Calculated properties

With r2SCAN with independent particles and HSE06's gap, where absorption reaches 1 per μm, we obtain for CdGeP2 chalcopyrite (using the r²SCAN-relaxed structure) a calculated optical bandgap of 1.88 eV. In the lab, it shows a band gap of 1.8 eV (chalcopyrite, 298 K). Calculations on monoclinic BaAl4Se7 in Pc (r2SCAN+rVV10 optimized structure) with r2SCAN+rVV10 with independent particles and HSE06's gap, where absorption reaches 1 per μm yield a calculated optical bandgap of 3.74 eV. With r2SCAN with spin-orbit coupling, by independent particles and with the shift to HSE06's gap, where absorption reaches 1 per μm, we obtain for TlCl in Pm-3m (on the r2SCAN+rVV10 structure) (remark: by direct transitions alone, 0.44 eV above the indirect gap) a calculated optical bandgap of 2.55 eV. Experimentally, TlCl (Pm-3m) has a band gap of 3.25 eV (CsCl structure, 4.2 K, indirect, X6+ to R6-). Calculations on rhombohedral SnP2S6 in R3 (r2SCAN+rVV10 optimized structure) with r2SCAN+rVV10 with independent particles and HSE06's gap, where absorption reaches 1 per μm (remark: by direct transitions alone, 0.25 eV above the indirect gap) yield a calculated optical bandgap of 2.41 eV. Experiment gives it a band gap of 2.3 eV (layered rhombohedral R3, single crystal, UV-Vis-NIR transmission). With G0W0 and the Wannier-Mott model, for the lowest exciton, which may be dark or indirect, we obtain for TlSe-type TlInSe2 (r2SCAN+rVV10 optimized structure) (remark: with the binding by the Wannier–Mott model) a calculated optical bandgap of 1.51 eV. When it is measured, the band gap is 1.1 eV. Calculations on enargite-type Cu3PS4 (using the r²SCAN-relaxed structure) with r2SCAN with independent particles and HSE06's gap, where absorption reaches 1 per μm (remark: by direct transitions alone, 0.17 eV above the indirect gap) yield a calculated optical bandgap of 2.41 eV. With r2SCAN+rVV10 with independent particles and HSE06's gap, where absorption reaches 1 per μm, we obtain for rhombohedral SbI3 (r2SCAN+rVV10 optimized structure) a calculated optical bandgap of 2.62 eV. Experimentally, SbI3 (R-3) has a band gap of 2.3 eV. With r2SCAN+rVV10 with independent particles and HSE06's gap, where absorption reaches 1 per μm, we obtain for InSb2S4Cl in C2/m (on the r2SCAN+rVV10 structure) (remark: by direct transitions alone, 0.08 eV above the indirect gap) a calculated optical bandgap of 2.28 eV. Experiment gives it a band gap of 1.8 eV (UV-vis diffuse reflectance). With r2SCAN+rVV10 with independent particles and HSE06's gap, where absorption reaches 1 per μm, we obtain for 1T-ZrSe2 (r2SCAN+rVV10 optimized structure) (remark: by direct transitions alone, 0.89 eV above the indirect gap) a calculated optical bandgap of 1.86 eV. In the lab, ZrSe2 (P-3m1) shows an optical gap of 1.2 eV (C6 (CdI2 type), 298 K). Calculations on wurtzite CdS in P63mc (r2SCAN+rVV10 optimized structure) with r2SCAN+rVV10 with independent particles and HSE06's gap, where absorption reaches 1 per μm yield a calculated optical bandgap of 2.26 eV. When it is measured, the band gap is 2.5 eV (wurtzite). With G0W0 and the Wannier-Mott model, for the lowest exciton, which may be dark or indirect, we obtain for CdSb-type ZnSb (using the r²SCAN-relaxed structure) (remark: estimated for the indirect exciton, with the direct one at 0.88 eV, and with the binding by the Wannier–Mott model) a calculated optical bandgap of 0.57 eV. In the lab, it shows a band gap of 0.5 eV (orthorhombic, indirect). Calculations on monoclinic CsSbS2 in P21/c (r2SCAN+rVV10 optimized structure) with r2SCAN+rVV10 with independent particles and HSE06's gap, where absorption reaches 1 per μm (remark: by direct transitions alone, 0.17 eV above the indirect gap) yield a calculated optical bandgap of 2.79 eV. With r2SCAN with independent particles and HSE06's gap, where absorption reaches 1 per μm, we obtain for rhombohedral Na2SrGeS4 in R3c (using the r²SCAN-relaxed structure) a calculated optical bandgap of 3.95 eV. In the lab, it shows a band gap of 3.8 eV (powder, optical absorption edge). Calculations on Ag8GeS6 in Pna21 (on the r2SCAN structure) with G0W0 and the Wannier-Mott model, for the lowest exciton, which may be dark or indirect (remark: with the binding by the Wannier–Mott model) yield a calculated optical bandgap of 1.47 eV. In the lab, Ag8GeS6 (Pna21) shows a band gap of 1.4 eV (single crystal). Calculations on K4Nb2S11 in Pca21 (on the r2SCAN+rVV10 structure) with r2SCAN+rVV10 with independent particles and HSE06's gap, where absorption reaches 1 per μm yield a calculated optical bandgap of 2.39 eV. With G0W0 and the Wannier-Mott model, for the lowest exciton, which may be dark or indirect, we obtain for orthorhombic GeSe (r2SCAN+rVV10 optimized structure) (remark: with the binding by the Wannier–Mott model) a calculated optical bandgap of 1.51 eV. Experimentally, it has a band gap of 1.0 eV (single crystal, optical absorption).